Calculated properties

monoclinic ordered PdNiSi<sub>0.5</sub>Ge<sub>1.5</sub> (Pm) / GGA-PBEsol / minimum distance from Pd to its nearest neighbors 2.374 Å / longest center-to-vertex distance in the Pd coordination polyhedron 2.884 Å
BN (F-43m) / PBE+SOC / harmonic mean of the directional hole effective masses 0.524 m_0
antifluorite K2O (Fm-3m), -0.8% uniaxial strain along [111] / PBE0@PBE / calculated lowest direct band-gap energy E<sub>dir</sub> 4.573 eV
Hf6Co16Si7 (Fm-3m) / GGA-PBE / magnetization M 0.0 μB/atom
NaNbSe2 (P63/mmc), +2.4% biaxial strain in the (0001) plane / vdW-DF-cx / minimum optical phonon frequency ω<sub>min</sub> at the Γ point (imaginary modes negative) 44.36 1/cm
hexagonal AlB<sub>2</sub>As<sub>3</sub> (P-6m2) / PBE+D3 (remark: doubtful: it includes the strain energy of another functional's geometry) / enthalpy of formation 0.3 eV atom⁻¹
tetragonal lead germanide (PbGe<sub>4</sub>) (I-4m2), (001)-plane biaxial strain: +2.4% / r²SCAN (remark: doubtful) / density of electronic states g(E) within roughly 0.2 eV on either side of the Fermi level 0.081 states/eV per atom
2H-GaCuO2 (P63/mmc) / HSE06+D3(BJ)-ATM / calculated lowest direct band-gap energy E<sub>dir</sub> 3.494 eV [lab value: GaCuO2 (Pna21): optical gap 1.47 eV (at an unstated temperature, by diffuse reflectance, on a powder)]